Simulation summary

formula  symmetry  case  functional  remark  result  measured
Li2ZnSnS4  Pc  Au substituting for Zn, 25% Au  B1WC  -  calculated largest eigenvalue gap in the neighborhood of the Fermi level 1.693 eV; calculated energy gap between occupied and unoccupied states 1.152 eV; net spin magnetization integrated over the cell 1 μ_B; highest spin magnetic moment among all atomic sites 0.299 μ_B  undoped Li2ZnSnS4 (Pc): band gap = 2.87 eV (powder, diffuse reflectance)
tetragonal HfGaAl  No. 129  -  PET-MAD-S 1.6 (machine-learned potential)  -  minimum optical phonon frequency ω_min at the Γ point (imaginary modes negative) 80.54 cm^-1  -
monoclinic KSmPdO3(100) surface  No. 12  d_slab = 6.3 Å  PBEsol+SOC  -  E_surf 0.59 J/m²  -
cubic Pb2AlTaO6  No. 225  neutral point defect O_i, 30-atom host supercell  HSE06  -  calculated largest eigenvalue gap in the neighborhood of the Fermi level 3.579 eV; calculated energy gap between occupied and unoccupied states 3.579 eV  -
Pd7Ag5  Pmm2  -  PBEsol  -  density of electronic states g(E) within roughly 0.4 eV on either side of the Fermi level 0.832 states/eV per atom  -
monoclinic Au8Zn2Sn  No. 12  -  r²SCAN+SOC  -  density of electronic states g(E) within roughly 0.4 eV on either side of the Fermi level 0.262 states/eV per atom  -
monoclinic Ca4Mg2As2BiSb  No. 8  -  PBEsol  -  volume 27.6 Å3/atom  -
hexagonal Y3CuAl3Ge2(10-10) surface  No. 189  d_slab = 6.0 Å  PBEsol  -  calculated VBM–CBM gap 0.00 eV  -
tetragonal TaPt(110) surface  No. 129  d_slab = 9.4 Å  HSE06  -  density of electronic states g(E) within roughly 0.2 eV on either side of the Fermi level 0.614 states/eV per atom  -
In6AlP7  C2  Pb substituting for In (site 3 of 3), 1 in 12  HSE06  doubtful: it includes the strain energy of another functional's geometry  substitution energy E_sub 1.82 eV  -
tetragonal ZrNi2Si2(100) surface  No. 139  d_slab = 5.6 Å  HSE06  -  WF 4.56 eV  -
rhombohedral SrNbO3  No. 167  neutral point defect Vac_O, 40-atom host supercell, chemical potentials taken from the elemental phases  MACE-MPA-0 (machine-learned potential)  -  formation energy 5.59 eV  -